Simulation summary

| Crystal | Space group | System | Theory | Remark | Result | experiment |
|---|---|---|---|---|---|---|
| ordered GaP₀.₇₅Sb₀.₂₅ | Amm2, No. 38 | +1% [100] uniaxial strain | GFN1-xTB (tight binding) | - | volume 24.0 Å^3/atom | - |
| GaAl₂As₃ | P3m1, No. 156 | - | PBEsol+D3(BJ) | - | volume 22.4 Å^3/atom | - |
| InB₂Sb₂As | Imm2, No. 44 | - | DFT-PBEsol | - | K_0 84 GPa | - |
| ordered Sn₀.₅Ge₀.₅ | F222, No. 22 | - | DFT-r2SCAN | - | volume 23.2 Å^3/atom | - |
| ScTi₃N₄ | Pm-3m, No. 221 | lattice parameters set to ScAl₃N₄ values | DFT (LDA) | - | electronic DOS in a window of about ±0.2 eV centered on the Fermi energy 0.363 states/eV per atom | - |
| Ge₂SbScSe₅ | - | 2D slab | WC | doubtful | IP 5.00 eV | - |
| ScPb₂TaO₆ | Amm2, No. 38 | - | DFT-PBE | doubtful: it includes the strain energy of another functional's geometry | formation enthalpy -2.42 eV atom⁻¹ | - |
| HgZn2Te3 | P63mc | - | HSE06@PBE | - | computed bandgap energy 1.12 eV | - |
| AgInBi₂ | Immm, No. 71 | ε_biax = -2% in the (001) plane | MS2 | - | computed bandgap energy 0.00 eV | - |
| Mn₃AlSi | Pm-3m, No. 221 | at p = 10 GPa | DFT-r2SCAN | - | volume 15.5 Å^3/atom | - |
| Rb₃CrV₂O₈ | P-3m1, No. 164 | - | PBE+U | - | maximum site-projected spin moment 2.880 μ_B | - |
| Sn₃SSe₅ | P3m1, No. 156 | - | rev-vdW-DF2 | doubtful: it includes the strain energy of another functional's geometry | formation enthalpy -0.31 eV atom⁻¹ | - |
| KAg₂PS₄ | I-42m, No. 121 | ε_biax = +2% in the (100) plane | DFT-PBE | - | computed direct gap E_g,dir 1.961 eV | - |
| CdHgV₂O₇ | C2, No. 5 | - | AM05 | - | conduction-band effective mass 1.30 m_e | - |
| RuCoNiSi6 | P3m1 | - | DFT-r2SCAN | - | electronic DOS in a window of about ±0.2 eV centered on the Fermi energy 0.306 states/eV per atom | - |
| CdCl2-type CoCl₂ | - | - | DFT (LDA) | - | volume 18.3 Å^3/atom | volume = 21.09 Å³/atom (diffraction) |